{"formula": "Al2GeO5", "sg": "Pnma", "xc": "TASK", "computed band gap [eV]": 5.95}
{"formula": "Ag2InGaTe4", "sg": "I-4", "xc": "HSE", "computed band gap [eV]": 1.08, "experiment": "AgGa0.5In0.5Te2 (alloy, I-42d): band gap 1.16 eV (film, 295 K, optical absorption edge)"}
{"formula": "cubic GaN", "xc": "DD-r2SCANH with spin-orbit coupling", "computed band gap [eV]": 3.47, "experiment": "band gap 3.23 eV (cubic, 300 K)"}
{"formula": "Sn2SeS", "sg": "Pmc21", "xc": "HSE", "computed band gap [eV]": 0.89}
{"formula": "SrB2O4", "sg": "Pccn", "xc": "HSE", "computed band gap [eV]": 7.38}
{"formula": "Rb4SnO4", "sg": "P212121", "xc": "DD-r2SCANH with spin-orbit coupling", "computed band gap [eV]": 5.81}
{"formula": "CaSiN2", "sg": "I-42d", "xc": "HSE", "computed band gap [eV]": 5.40, "experiment": "CaSiN2 (orthorhombic, Pbca): optical gap 4.16 eV (powder, diffuse reflection spectrum)"}
{"formula": "Cu2MgO4", "sg": "Fd-3m", "xc": "r2SCAN+U", "computed band gap [eV]": 0.84}
{"formula": "Y2IrAlH12", "sg": "I-42d", "xc": "HSE", "computed band gap [eV]": 3.94}
{"formula": "Ag4AsSe4Cl", "sg": "P21", "xc": "r²SCAN", "computed band gap [eV]": 0.73}
{"formula": "RbCu2I3", "sg": "Cmcm", "xc": "HSE", "computed band gap [eV]": 3.60}
{"formula": "alpha-PbO2-type GeO2", "sg": "Pbcn", "xc": "HSE", "computed band gap [eV]": 3.98, "experiment": "GeO2 (rutile, P42/mnm): band gap 4.68 eV (10 K, optical absorption)"}
{"formula": "BaTe2O6", "sg": "Cmcm", "xc": "HSE", "computed band gap [eV]": 3.42}
{"formula": "NaI", "sg": "P63/mmc", "xc": "DD-r2SCANH with spin-orbit coupling", "computed band gap [eV]": 5.97, "experiment": "NaI (Fm-3m): band gap 5.9 eV"}
{"formula": "YTaRu4Ge2", "sg": "P4/mmm", "xc": "r²SCAN", "computed band gap [eV]": 0.00}
{"formula": "ScAs", "sg": "P63/mmc", "xc": "HSE", "computed band gap [eV]": 0.00, "experiment": "ScAs (Fm-3m): band gap 0 eV (metallic, no gap)"}